With LDA, we obtain for TiHfMg₂O₆ (Fm-3m, no. 225) a calculated direct band gap of 1.208 eV.

Calculations on Al₂SbAs (P-4m2, no. 115) with PBE+D3(BJ) yield a lowest optical phonon frequency at Γ (imaginary shown as negative) of 75.54 1/cm.

With PET-OMat-S (machine-learned potential), we obtain for VTiPb₂O₆ (P4/mmm, no. 123) a Voigt–Reuss–Hill shear modulus of 56.11 GPa, an aggregate Young's modulus Y (VRH) of 151.2 GPa, an elastic tensor component C11 of 219.9 GPa, an elastic tensor component C12 of 105.8 GPa, an elastic tensor component C13 of 160.7 GPa and an elastic tensor component C33 of 206.8 GPa.

Calculations on dicesium tin hexaiodide double perovskite (+2% [001] uniaxial strain) with PBE yield a mean atomic volume of 48.8 A^3/atom. Measurements on unstrained Cs2SnI6 (Fm-3m) find a volume of 43.67 Å³/atom (293 K, diffraction).

With LDA, we obtain for CuAu-ordered GaAlN₂ an electron effective mass of 0.28 mₑ.

Calculations on CuBe₃ (C2/m, no. 12) (-2% (010) biaxial strain) with LDA yield a mean atomic volume of 8.3 A^3/atom.

With PBEsol, we obtain for Ge₄SSe₂Te (Pm, no. 6) (ε_biax = +2% in the (001) plane, all other strains zero) a calculated bandgap energy of 0.75 eV.

Calculations on SbBN₂ (P3m1, no. 156) with PET-OMAD-S (machine-learned potential) yield a mean atomic volume of 10.6 A^3/atom.

With PET-OMAD-S (machine-learned potential), we obtain for GaB₅N₃As₃ (Cm, no. 8) a ΔHf of -0.10 eV/atom.

With LDA, we obtain for NiMnP₂S₆ (C2, no. 5) (-2.4% (001) biaxial strain) a magnetic moment of 0.30 μB/atom.

Calculations on FePd₃ (C2/m, no. 12) with MACE-MPA-0 (machine-learned potential) yield a mean atomic volume of 14.8 A^3/atom.

Calculations on MgSn2O3 (P21/m) with PET-OMat-S+D3(BJ) (machine-learned potential) yield a mean atomic volume of 17.0 A^3/atom.

With r2SCAN, we obtain for InGd (Pm-3m, no. 221) (at the lattice parameters of CaIn) (remark: doubtful) a DOS near EF (about ±0.2 eV) of 0.682 states/eV per atom and an electron spin polarization in an energy window around EF of 25.99 %.

With PBEsol, we obtain for Co2Pd2SiGe (P3m1) (-0.75% uniaxial strain along [0001]) a lattice parameter along the a axis of 4.017 Å, a c of 5.457 Å, a calculated density of 9.392 g/cc, an avg. NN distance rNN of 2.390 Å, a shortest bond length from Si to its first coordination sphere of 2.320 Å and a maximum first-shell bond length around silicon of 2.320 Å.

Calculations on CoFe₄ (R-3m, no. 166) (-1.2% (0001) biaxial strain) with PET-MAD-S 1.6 (machine-learned potential) yield an E_strained − E_unstrained of 5.653 meV/atom and an average in-plane stress (σxx + σyy)/2 (tensile > 0) of -7.906 GPa.

Calculations on Ga₃In₄As₇ (R3m, no. 160) with PBE yield a ΔHf of -0.26 eV/atom.

Calculations on ZnGeS₂ (R-3m, no. 166) with PET-MAD-S 1.6 (machine-learned potential) yield a mean atomic volume of 18.0 A^3/atom.

With PBE+U, we obtain for Li5V6O12 (P-1) a mean atomic volume of 9.9 A^3/atom.

Calculations on tungsten(VI) sulfide (P4/ncc, no. 130) with WC yield a hole eff. mass (directional harmonic avg.) of 1.551 mₑ.

Calculations on CsCl-type lithium auride (+1.5% shear deformation between [001] and [110]) with PBE yield a DOS near EF (about ±0.2 eV) of 0.246 states/eV per atom.

With PET-MAD-S 1.6 (machine-learned potential), we obtain for zinc germanium dinitride (R3m, no. 160) (pressure: 15 GPa) a lowest optical phonon frequency at Γ (imaginary shown as negative) of 128.0 1/cm.

With PBEsol, we obtain for a sheet of Hf4MoSe10 a DOS near EF (about ±0.2 eV) of 0.452 states/eV per atom.

Calculations on Ga2CO (R3m) with PBE yield a ΔHf of -0.45 eV/atom.

With PBEsol, we obtain for Nb₂CN (P4/mmm, no. 123) a DOS near EF (about ±0.2 eV) of 0.429 states/eV per atom and a mean Fermi velocity ⟨vF⟩ of 7.977 10⁵ m/s.

Calculations on Li₂Ag₂OI₂ (I4/mmm, no. 139) with SevenNet-0 (machine-learned potential) yield a lowest optical phonon frequency at Γ (imaginary shown as negative) of -42.88 1/cm.

With PBE, we obtain for SnSiO₄ (Cmmm, no. 65) (-1.6% (100) biaxial strain) a lattice parameter along the a axis of 6.375 Å, a b-axis lattice constant of 6.403 Å, a c of 2.933 Å, a calculated density of 5.848 g/cc, an avg. NN distance rNN of 1.847 Å and a shortest bond length from Sn to its first coordination sphere of 2.031 Å.

Calculations on manganese monoselenide (R-3m, no. 166) with r2SCAN yield a mean atomic volume of 19.9 A^3/atom. In the lab, MnSe (P63mc) shows a volume of 24.70 Å³/atom (diffraction).

With BLYP, we obtain for 8H-SiC (P63mc) (+2% biaxial strain in the (0001) plane) a calculated direct band gap of 3.132 eV. Measurements on unstrained SiC (3C, F-43m) find a smallest direct gap of 6.0 eV (298 K).

Calculations on NiTlLa₄O₈ (Cmmm, no. 65) with PBE+U yield a largest local spin magnetic moment μ_spin of 1.630 μB.

Calculations on ScGaP2O8 (P-4) with PBEsol yield a mean atomic volume of 17.0 A^3/atom.

With PBEsol, we obtain for InSc₂Y₃N₆ (Cm, no. 8) (+3% shear deformation between [100] and [010]) a hole eff. mass (directional harmonic avg.) of 0.686 mₑ, an E_strained − E_unstrained of 3.855 meV/atom and a shearing stress (τ) of 3.182 GPa.

Calculations on Cd₂SSe (R3m, no. 160) (R3m chemical order, 50% hetero-pairs) with SevenNet-l3i5 (machine-learned potential) yield a mean atomic volume of 28.0 A^3/atom.